Compound & Symmetry & System & measured & Method & Remark & Result \\
\hline
CuAgNi & I4mm, tetragonal & at a pressure of 3 GPa & - & DFT (PBEsol) & - & density of states within about 0.2 eV of the Fermi energy 0.655 states/eV per atom; ⟨v$_F$⟩ 4.260 10⁵ m/s \\
AlSrGeH & P3m1, trigonal & - & - & DFT (PBEsol) & - & average volume per atom 18.9 Å3/atom \\
SrC$_2$N$_2$S$_2$ & C2/c, monoclinic & uniaxial ε_[010] = -2.4%, ε$_⊥$ = 0 & - & DFT (PBEsol) & - & strain energy per atom 2.210 meV per atom; uniaxial tensile stress (negative in compression) -1.248 GPa \\
sinoite (Si$_2$N$_2$O) & - & -2.4% (001) biaxial strain & unstrained Si2N2O (Cmc21): volume 11.81 Å³/atom (diffraction) & DFT (PBEsol) & - & average volume per atom 11.5 Å3/atom \\
willemite-II Si$_3$N$_4$ & - & - & Si3N4 (β, P63): formation enthalpy -827.8 kJ/mol & DFT (PBE) & doubtful: it includes the strain energy of another functional's geometry & E$_f$ -0.99 eV/atom \\
AgCl & P6$_3$/mmc, hexagonal & - & AgCl (Fm-3m): volume 21.33 Å³/atom (diffraction) & DFT (PBE) & - & average volume per atom 26.5 Å3/atom \\
Pt$_3$Ge$_2$ & Cmcm, orthorhombic & uniaxial ε_[010] = +2.4%, ε$_⊥$ = 0 & - & DFT (PBEsol) & - & density of states within about 0.2 eV of the Fermi energy 0.404 states/eV per atom; strain energy per atom 6.988 meV per atom; uniaxial tensile stress (negative in compression) 5.956 GPa \\
In4GaAlP6 & P3m1 & - & - & DFT-LDA & - & electron effective mass 0.11 mₑ \\
Si3C2Ge & I-4m2 & - & - & r2SCAN meta-GGA & - & density of states within about 0.2 eV of the Fermi energy 0.053 states/eV per atom \\
Al$_2$Nb$_3$Ti$_3$C$_4$ & P-3m1, trigonal & +2% (0001) biaxial strain & - & r2SCAN meta-GGA & - & (0001) out-of-plane strain -1.158 % \\
TiHfCN & R3m, rhombohedral & - & - & DFT (PBEsol) & - & density of states within about 0.2 eV of the Fermi energy 0.295 states/eV per atom; ⟨v$_F$⟩ 6.627 10⁵ m/s \\
1T-WTe$_2$ & - & - & - & rVV10 & - & total DOS at the Fermi energy 0.346 states/eV per atom; ⟨v$_F$⟩ 3.507 10⁵ m/s; total energy per atom referenced to the 2H (trigonal prismatic) polymorph 188.0 meV per atom \\